{"compound": "Ag₃CsSe₂", "space_group": "C2/m, no. 12", "expt.": "volume = 26.02 Å³/atom (diffraction)", "method": "r2SCAN+rVV10", "volume [Å3/atom]": 25.6}
{"compound": "GaLiS₂(100) slab", "space_group": "Pna2₁, no. 33", "method": "r2SCAN+rVV10", "γ_surf [J/m²]": 0.67}
{"compound": "MnBO3", "space_group": "C2/c", "method": "r2SCAN", "volume [Å3/atom]": 9.0}
{"compound": "NOClF₄", "space_group": "I4cm, no. 108", "method": "HSE06", "computed minimum direct band gap [eV]": 3.92}
{"compound": "Sr3CaO4", "space_group": "Pm-3m", "system": "interstitial Mg", "method": "the study of a defect (r2SCAN, against HSE06's band edges)", "ΔH_f of the defect at E_F = E_VBM + E_g/2 in its most favorable growth limit [eV]": 0.89, "energy to form the interstitial from its elemental reservoir at a mid-gap Fermi level [eV]": 0.78}
{"compound": "HfGe₂F₈", "space_group": "C2/m, no. 12", "system": "scheme: MBD-FI, parts: layers", "method": "HSE06 without dispersion (on r2SCAN+rVV10's structures)", "E_exf (HSE06, no dispersion) [meV/Å²]": -1.0}
{"compound": "monoclinic CoGe", "space_group": "C2/m, no. 12", "system": "hydrogen interstitial (Hᵢ)", "method": "r2SCAN", "binding energy for single-H insertion [eV]": -0.34, "volume change on inserting one H atom [Å^3]": 2.7, "Δμ_tot of the cell upon incorporation of a single H atom [μ_B]": 0.00}
{"compound": "Hf3Cu4", "space_group": "I4/mmm", "method": "r2SCAN", "formation enthalpy [eV per atom]": -0.16}